Computed values

Al₈TaTi₃ (Imm2, no. 44), -2% biaxial strain in the (010) plane by PET-OMat-S (machine-learned potential) → volume 16 Å³/atom
zinc-blende CdO by DFT (PBE) → volume 17 Å³/atom; vs experiment: CdO (Fm-3m): volume = 12.94 Å³/atom (diffraction)
W2MoNbS8 (P3m1), at 4 GPa by rev-vdW-DF2 → volume 17 Å³/atom
Ca4PSbO (I4mm) by DFT (PBEsol) → volume 23 Å³/atom
ordered In₀.₂₅Ga₀.₇₅Sb (Amm2, no. 38) by DFT (PBE) → volume 32 Å³/atom
ordered InP₀.₆As₀.₄ (R3m, no. 160) by PET-OMat-S (machine-learned potential) → volume 28 Å³/atom
AgBr (Fm3̄m, no. 225) by PET-OMat-S (machine-learned potential) → volume 25 Å³/atom; vs experiment: volume = 24.04 Å³/atom (diffraction)
rock-salt ZrN (Fm-3m) by optB88-vdW → volume 12 Å³/atom; vs experiment: volume = 11.99 Å³/atom (diffraction)
Ga (Cmcm, no. 63) by PET-OMat-S (machine-learned potential) → volume 19 Å³/atom; vs experiment: volume = 18.68 Å³/atom (257 K, diffraction)
zinc-blende HgS by Stillinger-Weber (force field) → volume 25 Å³/atom; vs experiment: volume = 25.05 Å³/atom (diffraction)
Ni5CuSe6 (R-3) by DFT (LDA) → volume 15 Å³/atom
Ruddlesden-Popper Sr2ZrO4 (I4/mmm), at 8 GPa by DFT (PBEsol) → volume 14 Å³/atom
ordered Sn₀.₅Ge₀.₅O₂ (Pnc2, no. 30) by DFT (PBEsol) → volume 11 Å³/atom
lanarkite-type MoPb₂O₅, +3% uniaxial strain along [100] by PET-MAD-S 1.6 (machine-learned potential) → volume 18 Å³/atom; vs experiment: unstrained MoPb2O5 (C2/m): volume = 16.98 Å³/atom (diffraction)
In2Ga2PSbAs2 (C2), at 2 GPa by CHGNet 0.3.0 (machine-learned potential) → volume 26 Å³/atom
Mn3TeO6 (R-3) by DFT (PBE) (remark: not the ground state) → volume 13 Å³/atom; vs experiment: volume = 12.11 Å³/atom (293 K, diffraction)